Calculated properties

Experiment gives WN (P-6m2) a bulk modulus of 342 GPa (powder, hydrostatic volume compression).
Q: What does LDA give for WC-type WN?
A: The bulk modulus is 424 GPa.

Q: What does rigid-ion Morse (force field) give for Ge1 O6 Si2 (C2) ((001)-plane biaxial strain: +2.4%)?
A: The energy relative to the unstrained structure is 3.478 meV per atom and the average in-plane stress (tensile positive) is 1.672 GPa.